crystal, space group, case, theory, bulk modulus [GPa], observed
half-Heusler LaPtBi, F-43m, -, r²SCAN, 84, -
monoclinic InGaAl2Sb4, Cm, -, PET-OMat-S (machine-learned potential), 44, -
cubic LiRhAl2, Fm-3m, -, PET-OMAD-S (machine-learned potential), 116, -
tetragonal Co3Pt2Ni3, P4mm, -, MACE-MPA-0 (machine-learned potential), 212, -
rock salt ScN, Fm-3m, cell parameters taken from HfN, MACE-MPA-0 (machine-learned potential), 181, "ScN (Fm-3m): bulk modulus 221 GPa (powder, synchrotron XRD in a diamond anvil cell to 53.9 GPa)"
Si, -, -, PW91, 89, "bulk modulus 98 GPa (cubic diamond, 298 K)"
trigonal HfZr2CN2, P-3m1, -, MACE-MPA-0 (machine-learned potential), 260, -
HfZr3WC5, R3m, -, PET-OMAD-S (machine-learned potential), 246, -
CsCl-type AgZn, -, -, LDA, 133, -
B2 IrAl, Pm-3m, -, PBE, 231, -
trigonal Al4SeS3, P3m1, -, PBE+D3(BJ), 34, -
orthorhombic MoFePt2, Pmmm, -, MACE-MPA-0 (machine-learned potential), 253, -
trigonal Mg4Sn3SiP8, P3m1, -, PBE, 53, -
monoclinic Ni3Au2Ag3Sn4, P2/m, -, SevenNet-0 (machine-learned potential), 81, -
tetragonal MgCo4O5, I-4m2, -, PET-OMat-S (machine-learned potential), 123, -
cubic LiPd7, Fm-3m, -, PBEsol, 177, -